Formula & Symmetry & Case & Theory & Remark & Electron-phonon resistivity at 300 K [μΩ-cm] & experiment \\
\hline
HfCuZn & Immm & - & PBEsol & - & 27.3 & - \\
V2Ni2GeSi & P4mm, tetragonal & - & PBEsol & - & 33.6 & - \\
BaPb3-type YAl3 & - & - & r²SCAN & - & 19.1 & - \\
BaRuAs2 & R-3m, rhombohedral & - & PBEsol & - & 49.3 & - \\
ZrNbMoN3 & P-3m1, trigonal & - & r²SCAN & - & 71.1 & - \\
Nb2Cu & P4/nmm, tetragonal & - & r²SCAN & - & 26.0 & - \\
MnP-type NiGe & - & +3% uniaxial strain along [010] & r²SCAN & - & 11.2 & NiGe (Pnma): resistivity = 14.6 μΩ cm (film, 73 nm, 295 K) \\
Y2Cu2In & Immm, orthorhombic & on the lattice of Y2Ir2In & PBEsol & - & 38.6 & - \\
VTaC2 & R-3m, rhombohedral & - & PBEsol & - & 31.1 & - \\
PtNiCu2Al4 & Pmmm, orthorhombic & - & PBEsol & - & 10.2 & - \\
Hf4CN3 & Pmmm, orthorhombic & - & PBEsol & - & 12.3 & - \\
HfTaGa & Ima2, orthorhombic & - & r²SCAN & - & 34.2 & - \\
CuRh2 & P-3m1, trigonal & on the lattice of IrRh2 & r²SCAN & - & 9.1 & - \\
YAg2Al & P63/mmc, hexagonal & - & PBEsol & - & 23.2 & - \\
Hf2CuB2 & Cmmm & - & PBEsol & - & 19.0 & - \\
Ti2NbIn & Fm-3m, cubic & - & PBEsol & - & 26.0 & - \\
PtZn2Cu4 & I4/mmm, tetragonal & - & r²SCAN & - & 5.9 & - \\
Sn2AsTe & R-3m, rhombohedral & - & PBEsol & - & 25.7 & - \\
In2GaTe3 & P-3m1, trigonal & +1% biaxial strain in the (0001) plane & r²SCAN & - & 39.1 & - \\
TiRu & Cmmm, orthorhombic & - & PBEsol & - & 11.1 & - \\
ZrZnAg & P4/nmm, tetragonal & - & PBEsol & - & 31.5 & - \\
TaNb2CN2 & Cm, monoclinic & - & PBEsol & - & 21.3 & - \\
Mo3N2 & R-3c & - & PBEsol & - & 37.3 & - \\
ScPt5Si & P4/mmm, tetragonal & - & r²SCAN & - & 9.8 & - \\
Y3HfAl8 & P3m1 & on the lattice of Sc3HfAl8 & r²SCAN & - & 28.0 & - \\
W2TiCuAl8 & P312 & - & r²SCAN & doubtful & 131.7 & - \\
HfMo2NbN4 & Pmm2, orthorhombic & - & PBEsol & - & 44.3 & - \\
CaPt3Ga4 & P4/mmm, tetragonal & - & r²SCAN & - & 17.6 & - \\
Sr2Cd2SiGe & P4mm & on the lattice of Sr2Mg2SiGe & r²SCAN & doubtful & 70.2 & - \\
WVGe2Si2 & Amm2, orthorhombic & - & PBEsol & - & 15.6 & - \\
CaY4 & I4/m, tetragonal & - & r²SCAN & doubtful & 122.3 & - \\
Ti2Rh & I4/mmm & - & r²SCAN & - & 9.8 & - \\